According to r2SCAN+SOC, Hg3AsSe4Br (P6_3mc) has a r2SCAN+SOC band gap of 1.43 eV. When it is measured, the band gap is 2.1 eV (optical absorption). At the DFT-r2SCAN level, La2Mo2C3 (C2/m) shows a mean Bader charge on lanthanum atoms of 1.44 e, a mean Bader charge on molybdenum atoms of 0.97 e and a mean Bader charge on carbon atoms of -1.60 e.